## alpha-Pt2Si, -2% uniaxial strain along [001]
DFT-r2SCAN results
theoretical bandgap energy: 0.00 eV

## K6OPo2 in P-3m1
DD-r²SCANH results
theoretical direct gap Eg,dir: 2.933 eV

## B2 NiMn in Pm-3m, #221, -1.6% uniaxial strain along [110]
DFT-r2SCAN results
mean atomic volume: 12.4 Å³/atom
observed: unstrained NiMn (Pm-3m): volume = 13.23 Å³/atom (diffraction)

## RuCoNiAl3 in P4mm, #99, +2% biaxial strain in the (110) plane, other dimensions held
DFT-HSE06 results
DOS within ~0.2 eV of EF: 0.200 states/eV per atom
elastic strain energy: 13.64 meV per atom
avg. in-plane stress (+ = tension): 8.563 GPa